First-principles data

LuBiSc2O6 (P4/mmm, tetragonal) by MACE-MPA-0 (machine-learned potential) → volume 13 Å³ per atom
Ca2FeNbO6 (P4/mmm) by MACE-MPA-0 (machine-learned potential) → elastic constant C11 319.6 GPa, elastic constant C12 91.25 GPa, elastic constant C13 89.13 GPa, elastic constant C33 262.1 GPa, elastic constant C44 -545.9 GPa
Li2MgMn3O8 (R-3m), -2.4% biaxial strain in the (0001) plane by DFT-PBE → net moment 0.6 μB per atom [observed: Li2MgMn3O8 (P4332): net moment = 0.643 μB/atom (roughly, at 1.8 K, by magnetisation measurements, on a polycrystal)]
WC-type MoN (P-6m2), +2% uniaxial strain along [1-100] by AM05 → density of states within about 0.2 eV of the Fermi level 0.541 states/eV per atom, mean Fermi velocity 6.260 10⁵ m/s
antifluorite dimagnesium stannide (Fm-3m, cubic), at 2 GPa by DFT-PBE → lattice constant a 6.710 Å, density 3.679 g/cm³, mean distance to the nearest neighbour 2.906 Å, shortest distance from Mg to its first shell of neighbours 2.906 Å, longest distance from Mg to its first shell of neighbours 2.906 Å, change in volume -4.348 % [observed: Mg2Sn (antifluorite, Fm-3m) at ambient pressure: a = 6.762 Å, density = 3.6 g/cm³]
BaFe2P2 (I4/mmm), -1% biaxial strain in the (100) plane by DFT-PBE → computed band gap 0.0 eV
SmNi2Si3 (P6/mmm, hexagonal) by DFT-PBE → density of states within about 0.2 eV of the Fermi level 1.591 states/eV per atom, spin polarisation near the Fermi level 78.10 %, largest spin moment on one atom 5.475 μB
CdHg4S5 (I-4m2, tetragonal), +1.5% uniaxial strain along [110] by DFT-PBE → energy relative to the unstrained cell 0.428 meV/atom, uniaxial stress, positive in tension 0.372 GPa